DFT results

Crystal  Symmetry  Case  Functional  Result  observed
sodalite-type Al6Ca4O13  -  -  PBEsol  a 8.793 Å  a = 8.86 Å (diffraction)
PdNiSi2  Pmn21  -  PBE  a 3.383 Å; unit-cell parameter b 5.458 Å; lattice parameter c 5.940 Å  -
Pt3PdSi4  Pm  Sb substituting for Si (site 3 of 4), 1 in 16  PBEsol  a 5.618 Å; unit-cell parameter b 3.613 Å; lattice parameter c 5.971 Å; average distance from the dopant site to its 8 nearest neighbors 2.741 Å; per-atom volume change ΔV/V0 2.370 %  -
Hg2SSe  #156  Br on the Se site, 1-in-9 replacement  r2SCAN  a 4.309 Å; lattice parameter c 7.052 Å; average distance from the dopant site to its 4 nearest neighbors 2.995 Å; per-atom volume change ΔV/V0 1.486 %  -
Al2PCl  #31  -  PBE+D3(BJ)  a 3.625 Å; unit-cell parameter b 10.93 Å; lattice parameter c 4.899 Å; ρ 2.060 g/cm3; average nearest-neighbor distance 2.252 Å; avg. interlayer spacing 10.93 Å  -
γ-GaSe  R3m  P substituting for Se (site 1 of 2), under +2% of biaxial strain in the (0001) plane, 1 in 14  PBE+D3(BJ)  a 3.855 Å; lattice parameter c 22.96 Å; average distance from the dopant site to its 3 nearest neighbors 2.352 Å; per-atom volume change ΔV/V0 -2.028 %  -
SiGe3  P3m1  Bi substituting for Si (site 2 of 2), under -0.75% of biaxial strain in the (0001) plane, 25% Bi  LDA  a 3.892 Å; lattice parameter c 13.54 Å; average distance from the dopant site to its 4 nearest neighbors 2.758 Å; per-atom volume change ΔV/V0 4.951 %  -
GaInAu  #216  Pb on the In site, 1-in-8 replacement  PBEsol  a 6.360 Å; average distance from the dopant site to its 4 nearest neighbors 2.819 Å; per-atom volume change ΔV/V0 1.156 %  -
ZnCd2MgS4  #156  -  PBEsol  a 4.006 Å; lattice parameter c 13.13 Å; ρ 4.028 g/cm3; average nearest-neighbor distance 2.428 Å; minimum interatomic distance 2.323 Å  -
MoCrO6  #11  -  rev-vdW-DF2  a 4.041 Å; unit-cell parameter b 3.575 Å; lattice parameter c 13.65 Å; ρ 4.109 g/cm3; average nearest-neighbor distance 1.710 Å; cell angle beta (conventional cell) 90.25 °  -
SnSi4C5  #156  Sb on the Sn site, 1-in-7 replacement  PBE  a 3.193 Å; lattice parameter c 13.12 Å; average distance from the dopant site to its 4 nearest neighbors 2.077 Å; per-atom volume change ΔV/V0 -0.163 %  -
TaN  -  (11-20)-oriented film, ~9 Å thick  PBE  a 2.898 Å; unit-cell parameter b 5.109 Å; average nearest-neighbor distance 2.162 Å; z_max − z_min of the atomic positions 7.209 Å  -